Compound  Symmetry  Case  Theory  Remark  Result  lab value
trigonal AlYO3  P3m1, No. 156  external pressure of 4.5 GPa  r2SCAN meta-GGA  -  volume per atom 11.6 Å^3/atom  AlYO3 (P63/mmc) at ambient pressure: volume = 12.34 Å³/atom (diffraction)
alpha-cristobalite SiO2  P41212, No. 92  -  GGA-PBE  -  mean high-frequency relative permittivity 2.245  electronic permittivity = 2.211 (in the basal plane)
B2 YZn  -  -  DFT-LDA  -  volume per atom 20.9 Å^3/atom  volume = 22.90 Å³/atom (diffraction)
tetragonal TiWO5  I4mm, No. 107  -  r2SCAN+rVV10  -  volume per atom 17.3 Å^3/atom  -
cubic TiS2  Fd-3m  +2.25% biaxial strain in the (001) plane, other dimensions held  PET-OMAD-S+D3(BJ) (machine-learned potential)  without LO-TO splitting  highest optical phonon frequency at Γ 372 1/cm  -
hexagonal NbSiC2  P63mc, No. 186  -  GGA-PBEsol  -  D_calc 4.942 g/cm³; mean nearest-neighbor separation 1.953 Å; length of lattice vector a 3.202 Å; lattice constant c 10.97 Å; average distance from the Nb site to its 4 nearest neighbors 2.075 Å  -
orthorhombic TaNb2C3  Immm, No. 71  -  GGA-PBE  -  volume per atom 11.2 Å^3/atom  -
Sr2NiGe2Si  Fddd  -  GGA-PBE  -  maximum local spin moment 0.000 μB  -
In4P2NSb  R3m  +1% biaxial strain in the (0001) plane  r2SCAN meta-GGA  -  length of lattice vector a 4.152 Å; lattice constant c 40.94 Å; D_calc 5.355 g/cm³; mean nearest-neighbor separation 2.451 Å; shortest P–neighbor distance in the first coordination shell 2.511 Å; maximum first-shell bond length around phosphorus 2.582 Å  -
monoclinic ordered Si0.5Ge2.5N4  Pm, No. 6  (010) in-plane biaxial strain of +1.5%  BLYP  -  electron band mass 0.29 m0  -
CaY2CrO6  R-3  -3% biaxial strain in the (0001) plane, other dimensions held  AM05  -  mean density of states in a window of roughly ±0.2 eV centred on EF 0.548 states/eV per atom; near-EF spin polarization 100 %; maximum local spin moment 1.878 μB  -
cubic CeOTe  F-43m, No. 216  -  PBE+D3(BJ)  -  hole effective mass mh* harmonically averaged over directions 1.241 m0  -
hexagonal Ru2Si  P63/mmc, No. 194  -  r2SCAN meta-GGA  -  mean density of states in a window of roughly ±0.2 eV centred on EF 1.250 states/eV per atom  -
CdCu3SnSiO8  R3m  -2% biaxial strain in the (0001) plane  GGA-PBEsol  -  length of lattice vector a 5.656 Å; lattice constant c 16.73 Å; D_calc 6.209 g/cm³; mean nearest-neighbor separation 1.855 Å; shortest Cu–neighbor distance in the first coordination shell 1.929 Å; maximum first-shell bond length around copper 2.297 Å  -
cubic BaTeO4  F-43m, No. 216  -  r2SCAN meta-GGA  doubtful: it includes the strain energy of another functional's geometry  enthalpy of formation -1.52 eV per atom  -
Ca2TiPbO6  Fm-3m  -  GGA-PBEsol  without LO-TO splitting  highest optical phonon frequency at Γ 835 1/cm  -
rhombohedral MgZrBi2  R-3m, No. 166  uniaxial [0001] strain of -1%  GGA-PBEsol  -  mean strain normal to the load axis 0.385 %  -
orthorhombic Ni4B3  -  (001) in-plane biaxial strain of -2%  r2SCAN meta-GGA  -  maximum first-shell bond length around nickel 2.635 Å; out-of-plane strain ε⊥ for the (001) orientation 2.021 %  -
Nb5CN4  P-6m2  at 12 GPa  MS2  -  mean density of states in a window of roughly ±0.2 eV centred on EF 0.271 states/eV per atom  -
orthorhombic ordered Ba0.5Sr0.5ZrO3  Pmm2, No. 25  -  SevenNet-0 (machine-learned potential)  -  volume per atom 15.1 Å^3/atom  -
HfPtS2Te2  -  freestanding sheet  r2SCAN+rVV10  -  E_vac − EF 4.66 eV  -
ZrPtS4  C2/m  +1.6% uniaxial strain along [001]  PBE0@PBE  -  computed energy gap 1.74 eV  -
zinc-blende CdSe  -  -  GGA-PBEsol  -  D_calc 5.626 g/cm³; mean nearest-neighbor separation 2.637 Å; length of lattice vector a 6.091 Å; shortest interatomic distance involving Cd 2.637 Å  density = 5.66 g/cm³ (zinc blende), a = 6.08 Å (zincblende, 300 K)
trigonal SnPtS3Se  P3m1, No. 156  -2.4% (0001) biaxial strain, out-of-plane dimension fixed  GW (G₀W₀@PBE)  -  computed energy gap 1.14 eV  -